Simulation summary

formula & space group & system & functional & remark & result & experiment \\
\hline
PtRu₂ & P3̄m1, no. 164 & - & DFT-PBEsol & - & density of states within about 0.2 eV of the Fermi energy 1.090 states/eV per atom; direction-averaged Drude plasma frequency 6.620 eV; bare in-plane plasma frequency ω_p,ab 7.199 eV; bare c-axis plasma frequency ω_p,c 5.273 eV; ρ_0λ averaged over transport directions 5.617 10⁻¹⁶ Ω m²; ρ_0λ within the basal plane 4.791 10⁻¹⁶ Ω m² & - \\
Mn₂NiTe₄ & Fd3̄m, no. 227 & - & DFT-PBE & doubtful & total magnetic moment per atom 0.87 μB per atom & - \\
BN & - & two-dimensional crystal, +1.5% biaxial strain in its plane & HSEsol & - & calculated minimum direct band gap 5.937 eV & - \\
MgO₃Sn & R3̄, no. 148 & on the lattice of MgTiO3 & MACE-MPA-0 (machine-learned potential) & - & lowest optical-branch frequency at the BZ center (negative for an imaginary mode) 153.7 cm⁻¹ & - \\
Al₂B₃N₄P & Imm2, no. 44 & +3.38% shear strain between [001] and [100] & revTPSS & doubtful & hole conductivity effective mass (directional harmonic mean) 0.404 mₑ & - \\
GaInO₆Sc₂ & Cm, no. 8 & +0.75% uniaxial strain along [010] & DFT-r2SCAN & - & average electron effective mass 0.46 mₑ & - \\
Al₄InN₆Sc & Cm, no. 8 & +3% biaxial strain in the (001) plane & DFT-PBE & doubtful & hole conductivity effective mass (directional harmonic mean) 0.846 mₑ & - \\
N₄Si₃ & P6₃/m, no. 176 & at 15 GPa, started as P63 & DFT (LDA) & - & calculated bandgap 4.36 eV & N4Si3 (amorphous) at ambient pressure: band gap 5.0 eV (stoichiometric) \\
O₈Si₂VY & I4̄m2, no. 119 & - & SevenNet-l3i5 (machine-learned potential) & without LO-TO splitting & maximum zone-center phonon frequency (no LO-TO splitting) 1023 cm⁻¹ & - \\
AlCuNi₂ & P3m1, no. 156 & - & PET-OMat-S (machine-learned potential) & - & lowest optical-branch frequency at the BZ center (negative for an imaginary mode) 73.59 cm⁻¹ & - \\
SrBi2TiO6 & P4/mmm & - & DFT-r2SCAN & - & density of states within about 0.2 eV of the Fermi energy 0.140 states/eV per atom; spin polarization ratio near the Fermi energy -1.30 %; maximum atom-resolved spin moment 1.812 Bohr magnetons & - \\
SnPtS2Se2 & P2/m & - & DFT-HSE06 & - & calculated bandgap 0.82 eV & - \\
GeO₈SiSn₂ & Cmmm, no. 65 & +2.4% uniaxial strain along [001], other dimensions held & DFT-PBEsol & - & mean distance to the closest neighbouring atom 1.880 Å; shortest Ge–neighbor distance in the first coordination shell 1.862 Å; d_max from Ge to its first coordination shell 1.994 Å & - \\
Cs₂O & R3̄m, no. 166 & -3% uniaxial strain along [1-100] & HSE06@PBE & - & calculated minimum direct band gap 2.313 eV & unstrained Cs2O (R-3m): smallest direct gap 2.2 eV (powder, 4.2 K, optical absorption) \\
MgS₅Zn₄ & R3m, no. 160 & +1% biaxial strain in the (0001) plane & DFT (LDA) & - & hole conductivity effective mass (directional harmonic mean) 0.425 mₑ; strain-induced change in total energy 1.653 meV/atom; direction-averaged in-plane stress σ_ip (positive for tension) 1.509 GPa & - \\
CoNi₃Si₈ & Pmmm, no. 47 & +2% biaxial strain in the (001) plane & GFN1-xTB (tight binding) & - & strain-induced change in total energy 4.980 meV/atom; direction-averaged in-plane stress σ_ip (positive for tension) 2.545 GPa & - \\
AlB2 & P6/mmm & +2.25% biaxial strain in the (10-10) plane, other dimensions held & DFT-PBEsol & - & lowest optical-branch frequency at the BZ center (negative for an imaginary mode) 250.3 cm⁻¹ & - \\
Bi₂K₃Li₃ & P6̄m2, no. 187 & - & DFT-r2SCAN & - & density ρ 3.361 g cm⁻³; mean distance to the closest neighbouring atom 3.229 Å; lattice parameter along the a axis 5.614 Å; unit-cell edge length c 10.06 Å; mean radius of the first coordination shell around the lithium site 3.438 Å & - \\
6H-CSi & - & started as P63mc (form 2) & DFT (LDA) & doubtful: it includes the strain energy of another functional's geometry & total energy per atom referenced to the zinc-blende (B3) structure -1.01 meV/atom & - \\
CuAu-ordered GaInSb₂ & - & -0.8% uniaxial strain along [100] & DFT-PBEsol & without LO-TO splitting & maximum zone-center phonon frequency (no LO-TO splitting) 204 cm⁻¹ & - \\
Hf₂O₈TiZr & Pmm2, no. 25 & - & DFT-PBE & - & formation enthalpy -3.31 eV per atom & - \\
Ag₂Mg & Fd3̄m, no. 227 & on the lattice of MgCu2 & vdW-DF & - & density of states within about 0.2 eV of the Fermi energy 0.394 states/eV per atom & - \\
O₇TeZr₄ & Pmm2, no. 25 & +1.2% uniaxial strain along [010] & DFT-PBEsol & - & d_max from O to its first coordination shell 2.241 Å; average strain perpendicular to the loading direction -0.202 % & - \\
BaIPPb & Pmm2, no. 25 & on the lattice of BaPbAsI & DFT-PBE & without LO-TO splitting & maximum zone-center phonon frequency (no LO-TO splitting) 233 cm⁻¹ & - \\
Sb₄SeTe₅ & Cm, no. 8 & - & HSE06@PBE & doubtful: the step to a band edge, which was taken from another method's bands, may not hold here & calculated bandgap 0.37 eV & - \\
ZnGeN2 & R3m & - & DFT-r2SCAN & - & formation enthalpy -0.13 eV per atom & - \\
FeInO2Cl2 & - & sheet & DFT (LDA) & - & maximum atom-resolved spin moment 3.534 Bohr magnetons & - \\
BGaSb₂ & R3m, no. 160 & - & DFT (LDA) & - & density of states within about 0.2 eV of the Fermi energy 0.051 states/eV per atom & - \\
CePdBi & F-43m & - & SevenNet-l3i5 (machine-learned potential) & - & volume 27.1 A^3/atom & - \\
MnP-type FeP & Pnma, no. 62 & +3% biaxial strain in the (010) plane & DFT-r2SCAN & - & volume 11.9 A^3/atom & unstrained FeP (Pnma): volume 11.80 Å³/atom (diffraction) \\
GeHf₂O₈Si & Cmm2, no. 35 & - & PBE0@PBE & - & calculated minimum direct band gap 5.167 eV & - \\
cubic I₃KSn & - & - & DFT (LDA) & doubtful: the k-mesh, or the interpolation on it, may be too coarse & lowest optical-branch frequency at the BZ center (negative for an imaginary mode) -54.02 cm⁻¹ & - \\